| formula | symmetry | system | theory | remark | highest optical phonon frequency at Γ [cm^-1] | experimental value |
|---|---|---|---|---|---|---|
| CsCl-type AgLi | - | - | PET-OMat-S (machine-learned potential) | without LO-TO splitting | 307 | - |
| SrSi2 | P4132 | -1.5% biaxial strain in the (111) plane | DFT (r2SCAN) | without LO-TO splitting | 431 | - |
| Al3InP4 | P-43m | +1% (001) biaxial strain, out-of-plane dimension fixed | PBE+D3 | without LO-TO splitting | 415 | - |
| Cd4SSeTe2 | R3m | - | Stillinger-Weber (force field) | without LO-TO splitting | 343 | - |
| mercury telluride (HgTe) | P3_221 | - | PET-OMat-S+D3(BJ) (machine-learned potential) | without LO-TO splitting | 167 | HgTe (zinc blende, F-43m): highest zone-centre phonon = 116 cm⁻¹ (film, 1.5 K, resonant Raman scattering) |
| InCu3O2 | Cmce | - | DFT-PBEsol | without LO-TO splitting | 631 | - |
| MgCu2Te2 | P-4m2 | - | DFT-PBE | without LO-TO splitting | 247 | - |
| HfGeSi2O8 | P3m1 | - | PET-OMat-S (machine-learned potential) | without LO-TO splitting | 1183 | - |
| WS2 | P63/mmc | +3.6% biaxial strain in the (0001) plane | PBE+D3(BJ) | without LO-TO splitting | 421 | unstrained WS2 (P63/mmc): highest zone-centre phonon = 438.3 cm⁻¹ (powder, 300 K, infrared reflectance) |
| Hf3VN4 | Pm-3m | - | MACE-MPA-0 (machine-learned potential) | without LO-TO splitting | 456 | - |
| wurtzite gallium nitride | P6_3mc | ε = +2.4% along [1-100], all other strain components zero | DFT-PBEsol | without LO-TO splitting | 661 | unstrained GaN (P63mc): highest zone-centre phonon = 692 cm⁻¹ (300 K, inelastic x-ray scattering) |
| rutile tin dioxide | - | - | DFT (r2SCAN) | without LO-TO splitting | 765 | highest zone-centre phonon = 776 cm⁻¹ (rutile, single crystal, B2g, Raman) |
| Sb2S3 | - | sheet | WC | without LO-TO splitting | 288 | - |
| SnSi5C6 | P3m1 | 3 GPa | GFN1-xTB (tight binding) | without LO-TO splitting | 899 | - |
| PdCoNi6 | P4/mmm | - | SevenNet-l3i5 (machine-learned potential) | without LO-TO splitting | 284 | - |
| ScSnInC2 | P-4m2 | - | PET-OMAD-S (machine-learned potential) | without LO-TO splitting | 463 | - |
| Cd2SeTe | P-4m2 | -2.4% (001) biaxial strain | DFT-PBEsol | without LO-TO splitting | 171 | - |
| TiWO5 | I4mm | - | PET-MAD-S 1.6 (machine-learned potential) | without LO-TO splitting | 1023 | - |
| ScInN2 | P3m1 | -2% (0001) biaxial strain | DFT-PBEsol | without LO-TO splitting | 580 | - |
| HfSSe | P-3m1 | - | r2SCAN+rVV10 | without LO-TO splitting | 322 | - |
| HfO2 | P42/nmc | +3% uniaxial strain along [001] | DFT-PBEsol | without LO-TO splitting | 679 | unstrained HfO2 (P21/c): highest zone-centre phonon = 773 cm⁻¹ (Raman scattering) |
| CoPdCuIn | F-43m | - | PET-OMat-S (machine-learned potential) | without LO-TO splitting | 194 | - |
| GeSiS4 | I-4 | -1.5% uniaxial strain along [001] | DFT-PBE | without LO-TO splitting | 512 | - |
| GaAlBAs3 | P3m1 | +1.6% (0001) biaxial strain | SevenNet-0 (machine-learned potential) | without LO-TO splitting | 538 | - |
| B20 cobalt monogermanide | - | - | DFT (LDA) | without LO-TO splitting | 302 | - |
| FePt9 | P-6m2 | - | PET-OMat-S (machine-learned potential) | without LO-TO splitting | 270 | - |
| Ga2AlAs2P | I-4m2 | - | PBE+D3 | without LO-TO splitting | 387 | - |
| PbCdPF | P4/nmm | - | optB88-vdW | without LO-TO splitting | 291 | - |
| 4H-Ge | P63/mmc | -1% biaxial strain in the (0001) plane | PET-OMAD-S (machine-learned potential) | without LO-TO splitting | 290 | unstrained Ge (diamond cubic, Fd-3m): highest zone-centre phonon = 300.5 cm⁻¹ (300 K, micro-Raman spectroscopy) |
| NbTi3Si2Ge2 | Pmmm | - | MACE-MPA-0 (machine-learned potential) | without LO-TO splitting | 332 | - |
| GeSb2Se2Te2 | - | ultrathin sheet, uniaxially strained by +1.5% along a shortest lattice vector | rVV10 | without LO-TO splitting | 181 | - |
| CuTlSSe | Pmm2 | - | DFT-PBEsol | without LO-TO splitting | 255 | - |